Calculations on Ce2Mn2Cu9Zn6 [R-3m] with PBE yield a largest atomic moment of 3.12 μB, a magnetisation of 0.00 T and a size of the spin polarisation at Fermi level of 0.0 %. Calculations on TiFe2Zn [Fm-3m] with r2SCAN yield a largest atomic moment of 2.75 μB, a magnetisation of 0.84 T and a size of the spin polarisation at Fermi level of 30 %. Calculations on Sc2MnCo3 [R-3m] with r2SCAN yield a largest atomic moment of 3.18 μB, a magnetisation of 0.86 T, a size of the spin polarisation at Fermi level of 39 % and a lead of parallel spins over the best other order of 118 meV per magnetic atom. Calculations on TiMoBr2Cl4 [C2] with r2SCAN+U+rVV10 yield a largest atomic moment of 2.16 μB and a lead of parallel spins over the best other order of -13 meV per magnetic atom. Calculations on La2MnGeO6 [Fm-3m] with r2SCAN+U yield a largest atomic moment of 4.07 μB, a magnetisation of 0.00 T and a lead of parallel spins over the best other order of -24 meV per magnetic atom. Calculations on AgNi2F6 [P21/c] with r2SCAN+rVV10 yield a largest atomic moment of 1.67 μB, a magnetisation of 0.00 T and a lead of parallel spins over the best other order of -28 meV per magnetic atom. Calculations on CoPO4 [Pnma] with r2SCAN+U yield a largest atomic moment of 2.98 μB, a magnetisation of 0.00 T and a lead of parallel spins over the best other order of -32 meV per magnetic atom. Experiment gives CoPO4 (Pnma) an ordered moment of 3.1 μB (for Co, neutron powder diffraction). With r2SCAN+U, we obtain for Ni5W2O12 [R-3] a largest atomic moment of 1.69 μB, a magnetisation of 0.00 T, a size of the spin polarisation at Fermi level of 0.0 % and a lead of parallel spins over the best other order of -5 meV per magnetic atom.